When magnesium zinc oxide (Mg3ZnO4) (C2/m) is calculated with an optimally tuned hybrid with spin-orbit coupling, the calculated bandgap is 5.9 eV.
We ran r2SCAN on Cu8ZnSi (I4/mmm) and found that its calculated bandgap is 0.0 eV.
When calcium zinc oxide (Ca3ZnO) (Pm-3m) is calculated with r2SCAN, the calculated bandgap is 0.0 eV.
We ran HSE06 on In2Bi3O2F11 (Pnma) and found that its calculated bandgap is 3.9 eV.
We ran HSEsol on Hf2CaSiO7 (Cmcm) and found that its calculated bandgap is 5.9 eV.
When Sr2InTaO6 (P21/c) is calculated with HSE06, the calculated bandgap is 5.9 eV. In experiments on it, the band gap is 3.84 eV (powder, diffuse reflectance).
When zirconium titanium oxide (ZrTiO4) (C2/c) is calculated with HSE06, the calculated bandgap is 4.7 eV. In experiments on ZrTiO4 (alloy, Pbcn), the band gap is 3.65 eV (diffuse reflectance at room temperature).
We ran DD-RSH-CAM with spin-orbit coupling on indium aluminum nitride (InAl4N5) (I-4) and found that its calculated bandgap is 4.8 eV. Experimentally, Al0.8In0.2N (alloy, P63mc) has a band gap of 4.44 eV (film, in the basal plane, 300 K, spectroscopic ellipsometry).
When Hf4Ge2SbTe (Amm2) is calculated with r2SCAN, the calculated bandgap is 0.0 eV.
When rubidium aluminum fluoride (RbAlF4) (P4/mbm) is calculated with GW (G0W0 from r2SCAN), the calculated bandgap is 12.4 eV.
When Sn2SeS (Pmc21) is calculated with HSE06, the calculated bandgap is 0.9 eV.
We ran r2SCAN+U on copper magnesium oxide (CuMg4O5) (C2/m) and found that its calculated bandgap is 1.7 eV.
When silver scandium indium sulfide (Ag5ScIn4S10) (I-42d) is calculated with r2SCAN+rVV10, the calculated bandgap is 1.2 eV.
We ran r2SCAN+U on tungsten oxide (WO2) (Pbcn) and found that its calculated bandgap is 0.9 eV.
We ran HSE06 on Ac3SbP2 (Immm) and found that its calculated bandgap is 0.2 eV.
When mercury gallium sulfide (Hg3Ga2S6) (P21) is calculated with DD-r2SCANH with spin-orbit coupling, the calculated bandgap is 2.2 eV.
When calcium nickel oxide (Ca2Ni3O8) (C2/m) is calculated with r2SCAN+U+rVV10, the calculated bandgap is 1.1 eV.
When Li4KCsSe2S (P4/nmm) is calculated with HSEsol, the calculated bandgap is 3.2 eV.
We ran TASK on Hf2SiN4 (Fd-3m) and found that its calculated bandgap is 0.0 eV.
We ran HSE06 on Al2MgCaLiSbTe4 (P1) and found that its calculated bandgap is 2.8 eV.
When K2MgB4N4H20 (I41/a) is calculated with r2SCAN, the calculated bandgap is 5.4 eV.
We ran r2SCAN on lutetium iron cobalt boride (Lu2FeCo5B2) (P4/mbm) and found that its calculated bandgap is 0.0 eV.
When Ta26W3Bi intermetallic (P4/mmm) is calculated with PBEsol, the calculated bandgap is 0.0 eV.
We ran HSE06 on potassium palladium sulfide (K4Pd3S2) (P-3m1) and found that its calculated bandgap is 0.3 eV.